Simulation summary

We ran DFT (PBEsol) on ordered SnZr0.5Hf0.5O3 [Pmm2, no. 25] and found that its formation energy is -2.50 eV per atom.
We ran DFT-LDA on Ga2SeTe2 [C2/m, no. 12] and found that its formation energy is -0.20 eV per atom.
When WO3 [Pm-3m, no. 221] is calculated with r2SCAN meta-GGA, the formation energy is -2.28 eV per atom. In experiments on WO3 (Pm-3m), the formation enthalpy is -843 kJ/mol (ReO3 type).
When CaAl2ZrO6 [Imm2, no. 44] is calculated with MACE-MPA-0 (machine-learned potential), the formation energy is -3.22 eV per atom.
We ran WC on Zr3Ge3N8 [R3, no. 146] (remark: doubtful: it includes the strain energy of another functional's geometry) and found that its formation energy is -0.67 eV per atom.
When ordered Hf0.25Ti0.75O2 [C222, no. 21] is calculated with r2SCAN+D3(BJ)-ATM (remark: doubtful: it includes the strain energy of another functional's geometry), the formation energy is -3.44 eV per atom.
When Ca3ZnO4 [Pmm2, no. 25] is calculated with vdW-DF-cx, the formation energy is -2.70 eV per atom.
We ran DFT-LDA on CuBiS2 [R-3m, no. 166] and found that its formation energy is -0.26 eV per atom. In the lab, CuBiS2 (Pnma) shows a formation enthalpy of -138.2 kJ/mol (298 K, EMF).
We ran DFT (PBEsol) on α-MoO3 [Pnma] (remark: doubtful: it includes the strain energy of another functional's geometry) and found that its formation energy is -1.94 eV per atom. Experiment gives it a formation enthalpy of -745.2 kJ/mol, or -1.931 eV/atom (molybdite, 298 K).
When ordered CuIn0.5Ga0.5O2 [P-3m1, no. 164] is calculated with DFT (PBE), the formation energy is -1.15 eV per atom.
We ran DFT (PBE) on Co2Ag2As [Cccm] and found that its formation energy is 0.21 eV per atom.
When TiMo3Se8 [P-6m2, no. 187] is calculated with r2SCAN+rVV10, the formation energy is -0.85 eV per atom.
We ran DFT (PBE) on ZrMn6Sn6 [P6/mmm, no. 191] and found that its formation energy is -0.09 eV per atom.
When ordered Mg0.4Cd0.2Hg0.4S [I-4m2, no. 119] is calculated with DFT-LDA, the formation energy is -0.83 eV per atom.
We ran MACE-MPA-0 (machine-learned potential) on Tl2CO3 [P63/mcm, no. 193] and found that its formation energy is -1.21 eV per atom. Experimentally, Tl2CO3 (C2/m) has a formation enthalpy of -700 kJ/mol, or -1.209 eV/atom (298 K).
When YAlO3 [Pnma, no. 62] is calculated with DFT (PBE) (remark: doubtful: it includes the strain energy of another functional's geometry), the formation energy is -3.35 eV per atom. In the lab, YAlO3 (Pnma) shows a formation enthalpy of -1813.4 kJ/mol (perovskite, 298 K).
We ran DFT-LDA on W2NbSi6 [C2/m, no. 12] (remark: doubtful: it includes the strain energy of another functional's geometry) and found that its formation energy is -0.47 eV per atom.
When YScAlN3 [P3m1, no. 156] is calculated with WC (remark: doubtful: it includes the strain energy of another functional's geometry), the formation energy is -1.85 eV per atom.
We ran PBE+U on Mn2SbPO6 [Cmcm, no. 63] and found that its formation energy is -2.31 eV per atom.
When ordered Hf0.5Zr0.5GeO4 [I-4m2, no. 119] is calculated with SevenNet-0+D3(BJ) (machine-learned potential), the formation energy is -2.64 eV per atom.
When C3Si5 [Pm, no. 6] is calculated with SevenNet-l3i5 (machine-learned potential), the formation energy is 0.19 eV per atom.
When SbNbSe4 [Cmmm] is calculated with r2SCAN meta-GGA (remark: doubtful: it includes the strain energy of another functional's geometry), the formation energy is -0.38 eV per atom.
We ran r2SCAN meta-GGA on ordered Pb4CdS2.5Te2.5 [Cm, no. 8] (remark: doubtful: it includes the strain energy of another functional's geometry) and found that its formation energy is -0.54 eV per atom.
We ran rSCAN on Pd2Ga [P-62m, no. 189] and found that its formation energy is -0.61 eV per atom. Experimentally, Pd2Ga (Pnma) has a formation enthalpy of -193 kJ/mol, or -0.667 eV per atom (give or take 0.021, by high-temperature direct synthesis calorimetry).
We ran rev-vdW-DF2 on Sn2HfS5Se [P3m1] and found that its formation energy is -0.88 eV per atom.
When Ge3N4 [I-43d, no. 220] is calculated with DFT (PBE), the formation energy is 0.03 eV per atom. When Ge3N4 (phase not stated) is measured, the formation enthalpy is -61.9 kJ/mol, or -0.0917 eV/atom (298 K).
We ran DFT (PBE) on Ba2BiTaO6 [Amm2, no. 38] (remark: doubtful: it includes the strain energy of another functional's geometry) and found that its formation energy is -2.40 eV per atom.
We ran MS2 on ordered Ga0.4Al0.6P0.8As0.2 [Imm2, no. 44] and found that its formation energy is -0.59 eV per atom.
We ran DFT (PBE) on Sc2Mn3Si [P63/mmc] and found that its formation energy is -0.37 eV per atom.
When KSrLaTeO6 [F-43m] is calculated with PBE+D3 (remark: doubtful: it includes the strain energy of another functional's geometry), the formation energy is -1.95 eV per atom.
We ran MACE-MPA-0 (machine-learned potential) on TaNb3C3 [R3m, no. 160] and found that its formation energy is -0.55 eV per atom.
When WPtSi [Pnma, no. 62] is calculated with DFT (PBE), the formation energy is -0.28 eV per atom.